ZrSe2Cl2 [C2/m], 2D sheet, number of layers: 1 by HSE12 => calculated Eg 2.7 eV
Nb4CuNiAl6 [P2/m] by r2SCAN meta-GGA => calculated Eg 0.0 eV
CaMgSb2, (100)-oriented slab, ~9 Å slab cut parallel to {100} of the tetragonal parent structure, with Cd occupying the outermost Mg sites by HSE06 hybrid DFT => calculated Eg 0.4 eV
ordered In0.5Ga0.5S [I4/mcm] by evGW@r²SCAN (remark: doubtful) => calculated Eg 0.8 eV
Mg4IrPtSi2 [P-6m2] by HSE06 hybrid DFT => calculated Eg 0.0 eV
Na2ZnPH [P21/m], (010) surface, 9.9 Å film by r2SCAN meta-GGA => calculated Eg 2.1 eV
ordered GaP0.4As0.4Sb0.2 [C2], (100) surface, 17.9 Å thin film by HISS => calculated Eg 1.7 eV
KGdS2 [R-3m] by HSE06 hybrid DFT => calculated Eg 2.9 eV [measured: KGdS2 (R-3m): optical gap 3.76 eV (at room temperature, from photoluminescence excitation spectra, on an Eu-doped single crystal)]
InAl3GaP3As2 [Cm] by HSE06 hybrid DFT => calculated Eg 2.2 eV
Ir8Cu [I4/mmm], (110) surface, 22.9 Å thin film by HSE06 hybrid DFT => calculated Eg 0.0 eV
Nb3As2P [Imm2], (010) surface, 10.2 Å thin film by DFT (PBEsol) => calculated Eg 0.0 eV
HfNbN2 [Pbcm], (110) surface, 8.0 Å thin film by BEEF-vdW => calculated Eg 0.0 eV